{"formula": "NbCo2", "sg": "Fd-3m", "xc": "PBEsol", "unit cell dimension a [angstrom]": 6.646, "lab value": "a = 6.774 Å (diffraction)"}
{"formula": "Ti2CO", "case": "(110) surface slab, ≈8-Å-thick layer", "xc": "HISS", "remark": "doubtful: this k-mesh is coarse for a metal", "E_vac − E_F [eV]": 3.11}
{"formula": "Rh3Sn7", "sg": "Im-3m", "case": "neutral Rh-on-Sn antisite (7-fold site), 40-atom cell, Rh-rich", "xc": "SevenNet-l3i5 (machine-learned potential)", "defect formation energy [eV]": -0.44}
{"formula": "Nb2Ti3C5 (100)", "sg": "C2/m", "case": "d_slab = 4.4 Å", "xc": "PBEsol", "surface energy [J/m2]": 4.21}
{"formula": "ScAgSe2 (100)", "sg": "P212121", "case": "d_slab = 6.0 Å", "xc": "HSE06", "⟨d_NN⟩ [angstrom]": 2.597, "separation of the film's two opposite outermost atomic planes [angstrom]": 4.418, "shortest interatomic distance [angstrom]": 2.546}
{"formula": "Zr2Ta2Rh (110)", "sg": "I4/mmm", "case": "d_slab = 4.7 Å", "xc": "BEEF-vdW", "remark": "doubtful: it includes the strain energy of another functional's geometry", "surface energy [J/m2]": 2.04}
{"formula": "trigonal Te (0001)", "sg": "P3121", "case": "d_slab = 4.0 Å", "xc": "WC", "remark": "doubtful", "E_vac − E_F [eV]": 4.02, "lab value": "Te (A8, P3121): work function = 4.76 eV (photoelectric)"}
{"formula": "LiSnBr3", "sg": "R3c", "xc": "GW (G0W0 from r2SCAN)", "calculated electronic band gap [eV]": 4.04}